| Compound | Space group | Method | Remark | Magnetic moment per atom [μ_B/atom] | measured |
|---|---|---|---|---|---|
| NiCu3 | C2/m | LDA | - | 0.00 | - |
| Ni-Pd-Ag compound Ni$_3$PdAg | C2/c, No. 15 | r2SCAN+rVV10 | - | 0.50 | - |
| Fe-Au compound FeAu$_3$ | I4/mmm, No. 139 | PBEsol+SOC | - | 0.80 | FeAu3 (alloy, Fm-3m): saturation moment per atom = 0.725 μB |
| Cu3AuF8 | C2/m | r2SCAN+rVV10 | not the ground state | 0.17 | - |